[HSE12] Si₄C₃Ge (space group P4̄3m, no. 215), 4 GPa: calculated band gap = 0.00 eV
[r2SCAN] Hf₂Zr₂O (space group P3̄m1, no. 164): calculated band gap = 0.00 eV
[PBEsol] PbGe₃Si (space group Imm2, no. 44), +3% uniaxial deformation along [010], cell otherwise fixed: calculated band gap = 0.00 eV
[PBEsol] Zn4SiGeO8 (space group F-43m): calculated band gap = 1.91 eV
[TASK] Hf₂H₄Se₃S (space group Cm, no. 8): calculated band gap = 1.56 eV
[PBEsol+D3(BJ)] As₅P₃ (space group P1, no. 1): calculated band gap = 0.00 eV
[PBEsol+D3(BJ)] CsRbTeF₆ (space group P3, no. 143), +1% biaxial strain in (0001), no Poisson relaxation: calculated band gap = 4.74 eV
[LDA] Li₃Ag₂AuAt₆ (space group P31m, no. 157): calculated band gap = 0.69 eV
[N12] Sc₂BiSbSe₂ (space group P4mm, no. 99): calculated band gap = 0.00 eV
[HSE06] LaYCo (space group Immm), at 8 GPa: calculated band gap = 0.00 eV
[r2SCAN+rVV10] AlS (space group P63/mmc): calculated band gap = 1.85 eV
[PBEsol] K₃Ta₂BiO₉ (space group P3̄m1, no. 164), biaxial ε∥ = +2.25%, (0001) plane: calculated band gap = 1.13 eV
[r2SCAN] Li2CdGeSe4 (space group I-42m): calculated band gap = 1.59 eV; vs expt.: Li2CdGeSe4 (Pna21): band gap 2.5 eV (powder, diffuse reflectance)
[HSE06] Ga5P3AsSb (space group R3m), on the lattice of In5P3AsSb: calculated band gap = 0.00 eV
[HSE06] Rb₃NbSeTe₃ (space group R3m, no. 160), biaxial ε∥ = -2.4%, (0001) plane: calculated band gap = 1.86 eV
[r2SCAN+rVV10] Zr₃SSeTe₄ (space group P3m1, no. 156): calculated band gap = 0.00 eV
[HSE06] TaVAu₁₀ (space group Imm2, no. 44) (remark: not the ground state): calculated band gap = 0.00 eV
[HSE06] Sc₂GaN₃ (space group P2/m, no. 10): calculated band gap = 1.71 eV
[HSE12] B32 LiAl: calculated band gap = 0.00 eV; vs expt.: band gap 0 eV (NaTl type, metallic, no gap)
[vdW-DF2] Heusler HfAu₂In: calculated band gap = 0.00 eV
[r2SCAN] InAsO₄ (space group Cmcm, no. 63): calculated band gap = 2.23 eV
[HSE06] BaCuAs (space group P6̄m2, no. 187), lattice fixed to that of BaPdAs: calculated band gap = 0.42 eV
[PBE0] CuCdGaS₃ (space group Cm, no. 8): calculated band gap = 2.11 eV
[HSE06] Hf₂TiSnC₄ (space group P3m1, no. 156): calculated band gap = 1.72 eV